Calculated properties

At the DFT-r2SCAN level, a 2D sheet of NbS4W shows a DOS near EF (about ±0.2 eV) of 0.390 states/eV per atom.
According to DFT-PBE, AgIn2Sn (P4/mmm) (with the lattice vectors of In2CuSn) has a DOS near EF (about ±0.2 eV) of 0.384 states/eV per atom and an average band velocity magnitude at EF of 8.325 10⁵ m/s.
At the DFT-PBEsol level, tungsten triselenide (WSe3) (P4/nmm) (remark: doubtful) shows a DOS near EF (about ±0.2 eV) of 0.244 states/eV per atom.
According to PBE+SOC, CuRh (P-6m2) has a DOS near EF (about ±0.2 eV) of 1.454 states/eV per atom, an average band velocity magnitude at EF of 2.583 10⁵ m/s and a largest local spin magnetic moment μ_spin of 0.000 Bohr magnetons.
According to PW91, Bi2CaMn (P4/nmm) (+4.5% [110]/[001] shear strain) (remark: not the ground state) has a DOS near EF (about ±0.2 eV) of 0.693 states/eV per atom, a spin polarization near EF of -25.60 %, a largest local spin magnetic moment μ_spin of 4.054 Bohr magnetons, an E_strain of 3.417 meV atom⁻¹ and a shearing stress of 0.856 GPa. Experiment gives unstrained Bi2CaMn (P4/nmm) an ordered moment of 3.68 μB (single crystal, for Mn, 50 K, single-crystal neutron diffraction).
According to DFT-r2SCAN, AsClLi2 (P-6m2) (under 2 GPa pressure) (remark: doubtful) has a DOS near EF (about ±0.2 eV) of 0.089 states/eV per atom.
According to revPBE+D3(BJ), face-centered cubic aluminum has a DOS near EF (about ±0.2 eV) of 0.364 states/eV per atom, an average band velocity magnitude at EF of 14.84 10⁵ m/s, a modulus of rigidity (Hill average) of 48.63 GPa, a Young's modulus (Voigt–Reuss–Hill average) of 124.7 GPa, a C11 of 152.9 GPa and a C12 of 66.78 GPa. In the lab, it shows a shear modulus of 26 GPa (fcc), a Young's modulus of 70 GPa (bulk), a C11 of 108.2 GPa (fcc, single crystal, 298 K) and a C12 of 61.3 GPa (cubic, single crystal, 298 K).
At the PBE+D3(BJ) level, Br2MoP2W (P-6m2) (under 2 GPa pressure) shows a DOS near EF (about ±0.2 eV) of 0.869 states/eV per atom.
At the MS2 level, AsB2N (P-6m2) (with the lattice vectors of B2NP) shows a DOS near EF (about ±0.2 eV) of 0.002 states/eV per atom.
At the DFT-r2SCAN level, Ni3Ag3Sn2 (Pm) shows a DOS near EF (about ±0.2 eV) of 0.450 states/eV per atom.
At the DFT-PBEsol level, CoCuNb (Imma) shows a DOS near EF (about ±0.2 eV) of 1.288 states/eV per atom, a spin polarization near EF of 5.22 % and a largest local spin magnetic moment μ_spin of 0.199 Bohr magnetons.
At the r2SCAN+rVV10 level, Ga3Zn (Pm-3m) (with the lattice vectors of Au3Zn) shows a DOS near EF (about ±0.2 eV) of 0.281 states/eV per atom and an average band velocity magnitude at EF of 16.82 10⁵ m/s.
According to PW91, Al2Co3Pt3 (Fmmm) has a DOS near EF (about ±0.2 eV) of 1.074 states/eV per atom, a spin polarization near EF of -70.84 % and a largest local spin magnetic moment μ_spin of 1.544 Bohr magnetons.
At the DFT-PBE level, Al2Si (P-3m1) shows a DOS near EF (about ±0.2 eV) of 0.403 states/eV per atom and an average band velocity magnitude at EF of 13.21 10⁵ m/s.
According to AM05, Au3CdSn (P3m1) (+3.6% [11-20]/[0001] shear strain) has a DOS near EF (about ±0.2 eV) of 0.288 states/eV per atom.
According to DFT-PBEsol, C2N2Nb3Ta (Pmm2) (biaxially strained by +1.5% in the (001) plane) has a DOS near EF (about ±0.2 eV) of 0.550 states/eV per atom, an E_strain of 10.65 meV atom⁻¹ and an avg. in-plane stress (+ = tension) of 10.33 GPa.